Calculated properties

HgZnTeSe [R3m]
functional: GGA-PBEsol
formation energy per atom: -0.29 eV atom⁻¹

MoNiCuIr [Pmmm]
functional: GGA-PBEsol
formation energy per atom: 0.09 eV atom⁻¹

K2SeBr3Cl3 [R-3m], superlattice with 2/2 periodicity
functional: GGA-PBE
formation energy per atom: -1.06 eV atom⁻¹

tantalum diarsenide (TaAs2) [C2/m]
functional: GGA-PBE
formation energy per atom: -0.47 eV atom⁻¹

HfCo2 [Fd-3m]
functional: vdW-DF2
formation energy per atom: -0.33 eV atom⁻¹
experiment: formation enthalpy = -118.2 kJ/mol, or -0.4084 eV/atom (298 K, direct synthesis calorimetry)

LiAgF [P2/m], superlattice with 1/1 periodicity
functional: SCAN
remark: doubtful: it includes the strain energy of another functional's geometry
formation energy per atom: -1.69 eV atom⁻¹

2H-CuGaO2 [P63/mmc]
functional: SevenNet-l3i5 (machine-learned potential)
formation energy per atom: -1.33 eV atom⁻¹

HfSnS3Se [P3m1]
functional: PBE+D3(BJ)
formation energy per atom: -1.02 eV atom⁻¹

Sn2Ge2SeSTe2 [P4mm], 2 + 2 superlattice
functional: GGA-PBEsol
formation energy per atom: -0.24 eV atom⁻¹

ZrTiSiGe [Pm]
functional: r²SCAN
formation energy per atom: -0.81 eV atom⁻¹

MgCdGe2As4 [I-4], superlattice with 1/1 periodicity
functional: PBE+D3(BJ)
formation energy per atom: -0.13 eV atom⁻¹

SrCaScReO6 [F-43m], superlattice with 1/1 periodicity
functional: GGA-PBEsol
formation energy per atom: -2.71 eV atom⁻¹

Zr2Sn2S4SeTe3 [Pm], superlattice with 2/2 periodicity
functional: GGA-PBEsol
formation energy per atom: -0.74 eV atom⁻¹

Li2BSb [Fm-3m]
functional: GGA-PBE
formation energy per atom: 0.39 eV atom⁻¹

LaGdPt2Bi2 [P-4m2], superlattice with 1/1 periodicity
functional: GGA-PBE
formation energy per atom: -1.02 eV atom⁻¹

Hf2MoWN4 [P-6m2], superlattice with 2/2 periodicity
functional: GGA-PBE
formation energy per atom: -0.81 eV atom⁻¹